Calculated properties

With HSE06+D3(BJ), we obtain for HfVSe2Te2 (space group P2/m) a computed Eg of 0.00 eV.
Calculations on Li2GeSe3 (space group Imm2) (-1% biaxial strain in the (001) plane) with r2SCAN yield a computed Eg of 0.95 eV.
With PBEsol, we obtain for Ga3AlP2As2 (space group P3m1) (remark: without LO-TO splitting) a highest optical phonon frequency at Γ of 419 cm-1.
With r2SCAN+rVV10, we obtain for Fe3Si (space group Fm-3m) a V/N of 11.0 Å3/atom. As measured, it has a volume of 11.24 Å³/atom (diffraction).
Calculations on CoPtNiSi3 (space group R3m) with PBEsol (remark: without LO-TO splitting) yield a highest optical phonon frequency at Γ of 382 cm-1.
With r2SCAN, we obtain for cubic BaZrO3 (space group Pm-3m) (+2% uniaxial strain along [001]) a V/N of 15.0 Å3/atom. In the lab, unstrained BaZrO3 (Pm-3m) shows a volume of 14.73 Å³/atom (diffraction).
Calculations on Ti3AlB4 (space group Pmmm) with PET-OMAD-S (machine-learned potential) yield a bulk modulus B of 185 GPa.
With HSE06, we obtain for LaLuPS (space group R3m) a computed Eg of 0.00 eV.